Simulation summary

rutile-type CaBr2 (P42/mnm) (+1% uniaxial strain along [110]) was studied in PBEsol, where its volume per atom equals 33.0 Å³/atom. In the lab, unstrained CaBr2 (Pnnm) shows a volume of 32.74 Å³/atom (diffraction).

Within LDA, Nb5MoN6 (P-6m2) is found to have a volume per atom of 10.2 Å³/atom.

Within PBEsol, HfTi3O8 (C2/m) is found to have a volume per atom of 10.8 Å³/atom.

Within PBEsol, WN (P63mc) is found to have a volume per atom of 10.0 Å³/atom. In the lab, WN (P-6m2) shows a volume of 10.23 Å³/atom (diffraction).

MoWS6 (P4mm) was studied in PET-OMAD-S (machine-learned potential) (remark: doubtful: it relaxed to a cell whose proportions differ from the given one's by over 8%), where its volume per atom equals 28.4 Å³/atom.

Within SevenNet-0 (machine-learned potential), Zr3TiO8 (Pmm2) is found to have a volume per atom of 11.4 Å³/atom.

Within PBE, CuAu-type CuInSe2 is found to have a volume per atom of 25.4 Å³/atom. As measured, CuInSe2 (I-42d) has a volume of 24.24 Å³/atom (diffraction).

ScB2As3 (P-3m1) (at 4.5 GPa) was studied in PBE+D3(BJ), where its volume per atom equals 14.8 Å³/atom.

Ti2Ni2GeSi3 (Pm) (+1% biaxial strain in the (001) plane) was studied in LDA, where its volume per atom equals 13.4 Å³/atom.

GeO2 (I4/mmm) was studied in PET-OMat-S (machine-learned potential), where its volume per atom equals 21.7 Å³/atom. Measurements on GeO2 (P42/mnm) find a volume of 9.22 Å³/atom (diffraction).

Within LDA, SnGeO4 (Cmmm) (+3% uniaxial strain along [100]) is found to have a volume per atom of 10.6 Å³/atom.

Within PBEsol, YBi2O4Cl (P4/mmm) (+2.25% biaxial strain in the (110) plane) is found to have a volume per atom of 16.9 Å³/atom. In the lab, unstrained YBi2O4Cl (P4/mmm) shows a volume of 16.46 Å³/atom (diffraction).

TiZr2O6 (Immm) was studied in SevenNet-0 (machine-learned potential), where its volume per atom equals 10.7 Å³/atom.

HgZnS2 (R3m) was studied in PBE, where its volume per atom equals 23.4 Å³/atom.

Within PBEsol, ZrVC2 (R-3m) is found to have a volume per atom of 10.7 Å³/atom.

Within PET-OMat-S (machine-learned potential), fluorite-type PtGa2 (Fm-3m) is found to have a volume per atom of 18.2 Å³/atom. As measured, it has a volume of 17.21 Å³/atom (diffraction).